SnS2 in R-3m (-1.2% uniaxial strain along [1-100]) was studied in B1WC, where its calculated band gap equals 2.10 eV. Measurements on unstrained SnS2 (hexagonal, P-3m1) find a band gap of 2.3 eV. NiPtO3 in R-3 was studied in HSE, where its calculated band gap equals 3.49 eV. Within AM05, RuAl2 in I4/mmm (-1% uniaxial strain along [110]) is found to have a calculated band gap of 0.00 eV. As measured, unstrained RuAl2 (Fddd) has a band gap of 0.3 eV (polycrystal, 95% dense, Arrhenius fit of resistivity above 500 K). Within HSE, BaLa2MgS5 in I4/mcm (+1% uniaxial strain along [110]) is found to have a calculated band gap of 2.32 eV. Within HISS+SOC, LaPdSi2 in Cmcm (+2.25% biaxial strain in the (001) plane, other dimensions held) is found to have a calculated band gap of 0.00 eV. ordered AlTe0.5Se0.5 in P-6m2 was studied in evGW0@r²SCAN, where its calculated band gap equals 2.11 eV. InSiTe3 in P-31m (+1% biaxial strain in the (0001) plane, other dimensions held) was studied in HSE06+D3, where its calculated band gap equals 1.06 eV. HfSiO4 in F-43m (+2.4% uniaxial strain along [110], other dimensions held) was studied in GW (G₀W₀@PBE), where its calculated band gap equals 6.98 eV. In experiments on unstrained HfSiO4 (amorphous), the band gap is 6.0 eV. Zn2LaSi2 in P4/mmm was studied in WC, where its calculated band gap equals 0.00 eV. Within DD-r²SCANH, ordered Ga0.25In0.25Al0.5N in C2/m (on the lattice of ScInAl2N4) is found to have a calculated band gap of 3.29 eV. Within HSE, V2InO6 in C2/m (+0.75% biaxial strain in the (001) plane) is found to have a calculated band gap of 0.00 eV. BeZn3Se4 in P-43m was studied in DD-r²SCANH, where its calculated band gap equals 3.38 eV.